First-principles data

At the GGA-PBEsol level, Ti2Co2SiGe (Pm) (Pm order with 42% unlike pairs) shows a V/N of 13.0 Å³/atom. According to GGA-PBEsol, monoclinic La3Cu2Ga4 (C2/m) has a V/N of 21.4 Å³/atom. According to MACE-MPA-0 (machine-learned potential), tetragonal Ga2Se2Te (I4_1md) (-1.5% (001) biaxial strain) has a V/N of 29.4 Å³/atom. As measured, unstrained Ga2Se2Te (I41md) has a volume of 28.26 Å³/atom (diffraction). According to SevenNet-l3i5 (machine-learned potential), rhombohedral BaVF6 (R-3m) has a V/N of 14.9 Å³/atom. According to GGA-PBEsol, orthorhombic CeIrCoSi2 (F222) has a V/N of 15.7 Å³/atom. According to r²SCAN, PtAgF6 (P-31c) has a V/N of 13.5 Å³/atom. At the MS0 level, hexagonal Sr2CoCuP2 (P-6m2) shows a V/N of 20.3 Å³/atom. According to PET-MAD-S 1.6 (machine-learned potential), trigonal ordered Ge1.75Si0.25C (P3m1) has a V/N of 15.1 Å³/atom. According to PET-OMat-S (machine-learned potential), orthorhombic TaMo5W3 (Imm2) has a V/N of 16.2 Å³/atom. According to GGA-PBEsol, orthorhombic V4CdO10 (Amm2) (uniaxial [001] strain of -0.75%) has a V/N of 14.6 Å³/atom. According to r²SCAN, orthorhombic Al2SSe2 (Immm) has a V/N of 19.9 Å³/atom. At the rev-vdW-DF2 level, monoclinic Pt3PdSe8 (C2/m) shows a V/N of 22.5 Å³/atom. At the GAM level, monoclinic Ag2CdSiSSe3 (Cm) shows a V/N of 27.0 Å³/atom. According to PET-OMAD-S (machine-learned potential), cubic Laves phase NbCr2 has a V/N of 13.5 Å³/atom. Experiment gives it a volume of 14.13 Å³/atom (diffraction). According to PET-MAD-S 1.6 (machine-learned potential), In2Ga3As2Sb3 (R3m) has a V/N of 28.8 Å³/atom. At the r²SCAN level, trigonal WInO4 (P-3m1) shows a V/N of 18.3 Å³/atom.